First-principles data

Compound	Symmetry	Case	Method	Remark	net spin moment [Bohr magnetons per atom]	expt.
Cr4Sn2CN	P-3m1	-	DFT-PBE	-	0.44	-
GdRu4Ga8	I4/mmm	+3% biaxial strain in the (001) plane, other dimensions held	DFT-PBEsol	-	0.51	-
Ag2NiSn	F-43m	on the lattice of Cu2NiSn	DFT (LDA)	-	0.00	-
NaLiFe2Bi2	P4mm	-	MS2	-	0.69	-
FeGaO2Br2	-	sheet, on the lattice of FeGaO2Cl2	PBE+U	-	0.00	-
EuSnO2S	P4/mmm	-	DFT-PBEsol	-	1.36	-
cubic perovskite CaFeO3	#221	-	WC+SOC	-	0.67	-
FeCoPdNi	Pmmm	+3% uniaxial strain along [010]	DFT (r2SCAN)	-	1.47	unstrained Fe0.25Co0.25Ni0.25Pd0.25 (alloy, Fm-3m): saturation moment per atom = 1.458 μB (50 K, isothermal magnetization curve)
Gd2Mn17C3	#166	-	PBE+U	-	0.84	-
SrNiO2	#63	magnetic ordering: ferromagnetic	DFT (r2SCAN)	-	0.00	-
InVTe3	#156	biaxially strained by +2% in the (0001) plane	DFT (LDA)	-	0.40	-
BiFeO3	#160	P = 16 GPa	DFT-PBEsol	-	0.52	BiFeO3 (perovskite): saturation moment per atom = 0.01 μB (in a saturating field, 5 K, weak ferromagnetism of canted antiferromagnet, epitaxial film, SQUID magnetometry)
Co5Pd	#38	biaxially strained by +1.5% in the (001) plane	DFT-PBEsol	-	1.46	-
CrNiSe2	#164	uniaxial strain ∥ [1-100]: +1.6%	DFT (r2SCAN)	-	0.50	-
Mn2P2O7	P21/c	+1.6% biaxial strain in the (001) plane	DFT-PBEsol	not the ground state	0.91	-
RbNiBr3	#194	cell parameters taken from RbNiCl3	DFT-PBE	-	0.40	-
MnFe2Co4Ni5	Pmm2	-	DFT (LDA)	-	1.39	-
LiV2O2F3	#9	-	DFT (r2SCAN)	-	0.50	-
Fe2PdNi9	Cmmm	-	DFT-PBEsol	-	0.95	-
NiMnP	#189	-	DFT-PBE	-	0.77	-
CoRh	P-6m2	-	DFT-PBEsol	-	1.16	-
Ag2FeF5	#141	-	PBE+U	-	0.62	-
Bi2FeAlSe6	#146	-	DFT-PBEsol	-	0.47	-
KSrMnO3	#64	-	DFT (r2SCAN)	-	0.00	-
CoPd5I2	-	sheet	hybrid DFT (HSE06)	-	0.54	-
FeCoPdAu	Pmmm	-	revPBE	-	1.30	-
L10 MnGa	#123	-	DFT-PBE	-	1.27	-
Co3Ag	#47	cell parameters taken from Co3Pd	PW91	-	1.25	-
Ca2VGe2O8	#100	-	PBE+U	-	0.08	-
Co2Ni2Al3	#166	biaxially strained by +2.4% in the (0001) plane	DFT-PBE	-	0.28	-
MnCoPd3Ni3	P-4m2	+1.5% biaxial strain in the (100) plane	PW91	-	1.06	-
MnFe2Pd2Ni7	#99	biaxially strained by +2% in the (001) plane	DFT-PBEsol	-	1.19	-